First-principles data

Ni4Cs5O9 in Immm by DFT (r2SCAN) (remark: the magnetic order is undecided) => largest atomic moment 0.90 μB, magnetisation 0.14 T, size of the spin polarisation at Fermi level 100 %, lead of parallel spins over the best other order 0.0 meV per magnetic atom
cupric chloride in Pnnm by r²SCAN+D4 => largest atomic moment 0.56 μB, magnetisation 0.00 T, lead of parallel spins over the best other order -1 meV per magnetic atom; vs lab value: CuCl2 (C2/m): ordered moment 0.5 μB (for Cu, at 2 K, by neutron diffraction, on a powder)
CuLi2SiO4 in I-42m by DFT (r2SCAN) => largest atomic moment 0.66 μB, magnetisation 0.00 T, lead of parallel spins over the best other order -4 meV per magnetic atom
VFeCuO5 in C2/c by DFT (r2SCAN) => largest atomic moment 3.81 μB, magnetisation 0.00 T, lead of parallel spins over the best other order -56 meV per magnetic atom
RuKO3 in R-3 by DFT (r2SCAN) => largest atomic moment 1.37 μB, magnetisation 0.00 T, lead of parallel spins over the best other order -262 meV per magnetic atom
PbMn2O4 in P21/m by r²SCAN+U+rVV10 => largest atomic moment 3.34 μB, magnetisation 0.00 T, lead of parallel spins over the best other order -24 meV per magnetic atom
V2RbOTe2 in P4/mmm by DFT (r2SCAN) => largest atomic moment 1.67 μB, magnetisation 0.00 T, size of the spin polarisation at Fermi level 0.0 %, lead of parallel spins over the best other order -184 meV per magnetic atom
Be3Fe in R-3m by DFT (r2SCAN) => largest atomic moment 1.98 μB, magnetisation 0.61 T, size of the spin polarisation at Fermi level 32 %, lead of parallel spins over the best other order 36.6 meV per magnetic atom
La5NiPb3 in P63/mcm by DFT (r2SCAN) => largest atomic moment 0.06 μB, magnetisation 0.03 T, size of the spin polarisation at Fermi level 42 %, lead of parallel spins over the best other order 3 meV per magnetic atom
dibarium ferrite in Pmma by r²SCAN+U => largest atomic moment 3.90 μB, magnetisation 0.00 T, lead of parallel spins over the best other order -271 meV per magnetic atom; vs lab value: BaFeO2.5 (monoclinic vacancy-ordered perovskite, P21/c): ordered moment 3.8 μB (for Fe, 300 K, neutron powder diffraction)
MoPdLiF6 in P4_2nm by r²SCAN+U => largest atomic moment 1.72 μB, magnetisation 0.10 T, lead of parallel spins over the best other order -60 meV per magnetic atom
Co2Ni3Zn5 in Cmmm by DFT (r2SCAN) => largest atomic moment 1.60 μB, magnetisation 0.00 T, size of the spin polarisation at Fermi level 0.0 %, lead of parallel spins over the best other order -9 meV per magnetic atom
TiSr2H6 in P-3m1 by DFT (PBE) => largest atomic moment 0.92 μB, magnetisation 0.00 T, size of the spin polarisation at Fermi level 0.0 %, lead of parallel spins over the best other order -11 meV per magnetic atom
Na7Fe3O4S4 in P-4 by DFT (r2SCAN) => largest atomic moment 3.57 μB, magnetisation 0.00 T, lead of parallel spins over the best other order -228 meV per magnetic atom
AgCuF3 in Pnma by DFT (r2SCAN) => largest atomic moment 0.74 μB, magnetisation 0.00 T, lead of parallel spins over the best other order -34 meV per magnetic atom
silver difluoride in Cmce by DFT (r2SCAN) => largest atomic moment 0.46 μB; vs lab value: AgF2 (orthorhombic, Pbca): ordered moment 0.66 μB (for Ag, 4.2 K)
Ta2TiO6 in P4_2/mnm by DFT (r2SCAN) => largest atomic moment 0.90 μB, magnetisation 0.00 T, lead of parallel spins over the best other order -30 meV per magnetic atom
VCuNaF6 in P4_2nm by DFT (r2SCAN) => largest atomic moment 1.37 μB, magnetisation 0.00 T
Cu2PbBaO4 in I4mm by hybrid DFT (HSE06) => largest atomic moment 0.66 μB, magnetisation 0.00 T
potassium monoferrite in Pna2_1 by r²SCAN+U => largest atomic moment 3.68 μB, magnetisation 0.00 T, lead of parallel spins over the best other order -315.3 meV per magnetic atom; vs lab value: KFeO2 (Pbca): ordered moment 3.91 μB (for Fe)
Ni4EuB in P6/mmm by DFT (r2SCAN) => largest atomic moment 6.60 μB, magnetisation 1.02 T, size of the spin polarisation at Fermi level 66 %, lead of parallel spins over the best other order 8 meV per magnetic atom
CoNiKSe3 in C222_1 by DFT (r2SCAN) => largest atomic moment 2.06 μB, magnetisation 0.00 T, size of the spin polarisation at Fermi level 0.0 %, lead of parallel spins over the best other order -22.3 meV per magnetic atom
Cu3Sr2O5 in Immm by DFT (r2SCAN) => largest atomic moment 0.52 μB, magnetisation 0.00 T, lead of parallel spins over the best other order -79 meV per magnetic atom
FeRbOF2 in Ima2 by r²SCAN+U => largest atomic moment 3.78 μB, magnetisation 0.00 T, lead of parallel spins over the best other order -246.8 meV per magnetic atom
CoLaBaO4 in I4mm by r²SCAN+U (remark: the magnetic order is undecided) => largest atomic moment 2.07 μB, magnetisation 0.24 T, size of the spin polarisation at Fermi level 100 %, lead of parallel spins over the best other order 1 meV per magnetic atom
Co6S7 in R3m by DFT (r2SCAN) => largest atomic moment 2.06 μB, magnetisation 0.11 T, size of the spin polarisation at Fermi level 97 %, lead of parallel spins over the best other order -38 meV per magnetic atom
Ti2LiCl6 in R3 by r²SCAN+U+rVV10 (remark: the magnetic order is undecided) => largest atomic moment 1.27 μB, magnetisation 0.00 T, lead of parallel spins over the best other order -0.5 meV per magnetic atom
NaFe(SeO4)2 in C2/m by DFT (r2SCAN) => largest atomic moment 3.93 μB, magnetisation 0.00 T
MoTiSr2O6 in I4/m by r²SCANh => largest atomic moment 0.92 μB, magnetisation 0.00 T, lead of parallel spins over the best other order -79 meV per magnetic atom
Pd9Fe6Ce in R-3m by DFT (r2SCAN) => largest atomic moment 3.39 μB, magnetisation 1.02 T, size of the spin polarisation at Fermi level 59 %, lead of parallel spins over the best other order 5 meV per magnetic atom
Rh3Fe9Si4 in P-43m by DFT (PBE) => largest atomic moment 2.72 μB, magnetisation 1.16 T, size of the spin polarisation at Fermi level 39 %, lead of parallel spins over the best other order 133 meV per magnetic atom
MnCd2S3 in Cm by DFT (r2SCAN) => largest atomic moment 4.21 μB, magnetisation 0.00 T, lead of parallel spins over the best other order -63 meV per magnetic atom